Calculated properties

When TiMgAc2S6 [C2/m, #12] is calculated with DFT (r2SCAN), the V/N is 23 Å^3/atom.
When Pt2Ba3Sb4 [C2/m, #12] is calculated with r2SCAN+rVV10, the V/N is 30 Å^3/atom.
We ran DFT (r2SCAN) on Cu2BaGeS4 [I222, #23] and found that its V/N is 23 Å^3/atom. In experiments on Cu2BaGeS4 (P31), the volume is 21.65 Å³/atom (diffraction).
We ran DFT (r2SCAN) on In3Rh2Y2 [C2/m, #12] and found that its V/N is 22 Å^3/atom.
We ran DFT (r2SCAN) on NiAl [P213] and found that its V/N is 12 Å^3/atom. As measured, NiAl (Pm-3m) has a volume of 11.96 Å³/atom (diffraction).
When marshite (copper(I) iodide) is calculated with r2SCAN+rVV10, the V/N is 27 Å^3/atom. In experiments on it, the volume is 27.74 Å³/atom (diffraction).
We ran DFT (r2SCAN) on Zn13Ni [C2/m, #12] and found that its V/N is 14 Å^3/atom.
We ran DFT (r2SCAN) on CuInV4S8 [I-4m2] and found that its V/N is 18 Å^3/atom.
We ran DFT (r2SCAN) on Cu4CaP2 [R-3m, #166] and found that its V/N is 15 Å^3/atom.
We ran DFT (r2SCAN) on CrFe2GaC [P4/mmm] and found that its V/N is 11 Å^3/atom.
We ran DFT (r2SCAN) on Rh5ScY4 [P4/mmm, #123] and found that its V/N is 19 Å^3/atom.
When LiPbLaCl6 [P-31c] is calculated with r2SCAN+rVV10, the V/N is 28 Å^3/atom.
We ran r2SCAN+rVV10 on C17H15BrO2 [P21, #4] and found that its V/N is 10 Å^3/atom.
We ran r2SCAN+U on MoO5S [P-1, #2] and found that its V/N is 13 Å^3/atom.
When AgRh2Ca3 [P4/mmm, #123] is calculated with DFT (r2SCAN), the V/N is 21 Å^3/atom.
We ran DFT (r2SCAN) on IrCsO4 [C2/c, #15] and found that its V/N is 20 Å^3/atom.
When CrFr3F7 [Pbam, #55] is calculated with r2SCAN+U, the V/N is 21 Å^3/atom.
We ran DFT (r2SCAN) on Pt3Ir3V2 [Pm, #6] and found that its V/N is 14 Å^3/atom.
When C14H18Cl2N2O2 [P-1] is calculated with r2SCAN+rVV10, the V/N is 9 Å^3/atom. In experiments on it, the volume is 9.64 Å³/atom (200 K, diffraction).
When Cs3I2F [Cmcm, #63] is calculated with r2SCAN+rVV10, the V/N is 44 Å^3/atom.
When IrRh2Ge4 [C2/m, #12] is calculated with DFT (r2SCAN), the V/N is 17 Å^3/atom.
When Cu9S8 [Fm-3m] is calculated with DFT (r2SCAN), the V/N is 17 Å^3/atom.
When SnInPd2Ba [P4/nmm, #129] is calculated with DFT (r2SCAN), the V/N is 25 Å^3/atom.
We ran DFT (r2SCAN) on SnGaMgY [Pmmm, #47] and found that its V/N is 22 Å^3/atom.